Simulation summary

| Compound | Space group | Case | Method | Remark | Result | observed |
|---|---|---|---|---|---|---|
| orthorhombic InB3N4 | Imm2, no. 44 | - | PBE+D3(BJ) | - | volume 11.4 Å³ per atom | - |
| cubic MgCdGa4O8 | F-43m, no. 216 | - | PBEsol | - | density 5.856 g/cm³; mean distance to the nearest neighbour 2.009 Å; lattice constant a 8.511 Å; mean distance from the Ga site to its 6 nearest neighbours 2.011 Å | - |
| tetragonal BaAg2GeS4 | I-42m, no. 121 | +2% biaxial strain in the (001) plane | PBE | - | volume 25.0 Å³ per atom | unstrained BaAg2GeS4 (I-42m): volume = 23.36 Å³/atom (diffraction) |
| trigonal Hf2S3Se | P3m1, no. 156 | +3.38% shear strain between [0001] and [11-20] | HSE06 | - | theoretical smallest direct gap 2.211 eV | - |
| tetragonal CdZn4O5 | I-4m2, no. 119 | - | r2SCAN | - | hole mass (harmonic mean over directions) 0.411 m_e | - |
| CsCl-type AuCd | - | - | BLYP | - | bulk modulus 94 GPa | - |
| tetragonal CuAgAl2Se4 | I-4, no. 82 | +2% biaxial strain in the (001) plane | PBEsol+D3(BJ) | - | theoretical smallest direct gap 0.818 eV | - |
| monoclinic WMo2AlN4 | Cm, no. 8 | +2.25% biaxial strain in the (001) plane, other dimensions held | PBE | - | density of states within about 0.2 eV of the Fermi level 0.384 states/eV per atom; energy relative to the unstrained cell 11.90 meV/atom; mean in-plane stress, positive in tension 6.383 GPa | - |
| tetragonal BaTiO3 | P4mm, no. 99 | +2% biaxial strain in the (001) plane | PBEsol | - | lowest optical phonon at the zone centre (negative if imaginary) -239.0 cm⁻¹; mean electronic relative permittivity 6.540; long-wavelength refractive index (mean over directions) 2.557 | unstrained BaTiO3 (P4mm): electronic permittivity = 5.4, refractive index = 2.365 (at 546 nm) |
| rhombohedral Co3PtSi4 | R3, no. 146 | - | PET-OMat-S (machine-learned potential) | - | bulk modulus 207 GPa | - |
| trigonal TaPt2Se6 | P-3m1, no. 164 | - | rev-vdW-DF2 | - | lattice constant a 3.672 Å; lattice constant c 16.84 Å; density 8.821 g/cm³; mean distance to the nearest neighbour 2.557 Å | - |
| NiO | R-3m | -1.2% biaxial strain in the (11-20) plane | MACE-MPA-0 (machine-learned potential) | - | energy relative to the unstrained cell 3.370 meV/atom; mean in-plane stress, positive in tension -4.660 GPa | - |
| rhombohedral CuGaO2 | R3m, no. 160 | -0.5% uniaxial strain along [1-100] | MACE-MPA-0 (machine-learned potential) | - | energy relative to the unstrained cell 0.091 meV/atom; uniaxial stress, positive in tension -0.454 GPa | - |
| CrB-type CaSi | - | - | r2SCAN | - | density 2.381 g/cm³; mean distance to the nearest neighbour 2.765 Å; lattice constant a 4.546 Å; lattice constant b 10.72 Å; lattice constant c 3.903 Å; mean distance from the Si site to its 9 nearest neighbours 2.970 Å | density = 2.39 g/cm³ (orthorhombic, 298 K), a = 4.59, b = 10.795, c = 3.91 Å (diffraction, on the paper's own axes) |
| rhombohedral Y2ZnO4 | R3m, no. 160 | -3% biaxial strain in the (11-20) plane | revPBE | doubtful | hole mass (harmonic mean over directions) 2.147 m_e | - |
| tetragonal CsPbBr2Cl | P4/mmm, no. 123 | +2% biaxial strain in the (110) plane | LDA | - | energy relative to the unstrained cell 3.420 meV/atom; mean in-plane stress, positive in tension 0.718 GPa | - |
| monoclinic SnGe3O4 | Pm, no. 6 | - | rev-vdW-DF2 | - | formation energy -1.30 eV per atom | - |
| rhombohedral HfTaO4 | R-3m, no. 166 | -0.5% uniaxial strain along [0001] | PBE | - | volume 10.7 Å³ per atom | - |
| alpha-quartz GeO2 | P3_121, no. 152 | +0.75% uniaxial strain along [11-20] | MACE-MPA-0 (machine-learned potential) | - | volume 14.4 Å³ per atom | unstrained GeO2 (P3121): volume = 13.54 Å³/atom (298 K, diffraction) |
| hexagonal CO2 | P6_222, no. 180 | - | PBE+D3 | - | theoretical smallest direct gap 6.384 eV | - |
| cubic perovskite LaAlO3 | - | -1.5% uniaxial strain along [111] | PBEsol | - | lattice constant a 3.760 Å; density 6.683 g/cm³; mean distance to the nearest neighbour 2.033 Å; shortest distance from O to its first shell of neighbours 1.880 Å; longest distance from O to its first shell of neighbours 1.880 Å; mean transverse strain 0.303 % | unstrained LaAlO3 (perovskite, Pm-3m): a = 3.78 Å; unstrained LaAlO3 (perovskite, R-3c): density = 6.532 g/cm³ (from unit-cell volume) |
| rhombohedral Zn2InGa3O8 | R-3m, no. 166 | - | r2SCAN | - | density 6.297 g/cm³; mean distance to the nearest neighbour 2.004 Å; lattice constant a 5.960 Å; lattice constant c 14.98 Å; mean distance from the Ga site to its 6 nearest neighbours 2.010 Å | - |
| tetragonal Ga4P3As | P-4m2, no. 115 | -2.4% biaxial strain in the (001) plane, other dimensions held | GFN1-xTB (tight binding) | - | lowest optical phonon at the zone centre (negative if imaginary) 60.55 cm⁻¹ | - |
| Ga3AlN4 | Cm | +3% uniaxial strain along [001] | PBEsol | - | volume 11.3 Å³ per atom | - |